Calculated properties

According to PBEsol, Ba2Mn2OSe2F2 in I4/mmm (FM ordering) has a largest single-site spin moment (m_max) of 4.118 Bohr magnetons.

At the r2SCAN level, CuV2O4 in P-1 shows a largest single-site spin moment (m_max) of 1.740 Bohr magnetons.

According to r2SCAN, Ba3Ta2VO9 in P-3m1 has a largest single-site spin moment (m_max) of 2.460 Bohr magnetons.

According to HSEsol, a sheet of CuCl2 (+0.5% biaxial strain in its plane) has a largest single-site spin moment (m_max) of 0.603 Bohr magnetons.

At the vdW-DF level, MnSe in R-3m ((0001) biaxial strain, ε = +2%) shows a largest single-site spin moment (m_max) of 4.383 Bohr magnetons.

At the AM05 level, thortveitite-type Mn2P2O7 ((100) biaxial strain, ε = +0.5%) shows a largest single-site spin moment (m_max) of 4.593 Bohr magnetons, a strain energy of 0.347 meV atom⁻¹ and an average in-plane normal stress (+ tensile, − compressive) of 0.977 GPa.

At the PBE level, LaNi3In2 in P-62m shows a largest single-site spin moment (m_max) of 0.000 Bohr magnetons.

In the lab, LiFePO4 (olivine, orthorhombic, Pnma) shows an ordered moment of 4.09 μB (for Fe, quoted from earlier work). At the PBE level, LiFePO4 in Fdd2 (spins alternating (001) planes) shows a largest single-site spin moment (m_max) of 3.302 Bohr magnetons and a ΔE relative to the FM-initialized calculation of 6.50 meV per Fe atom.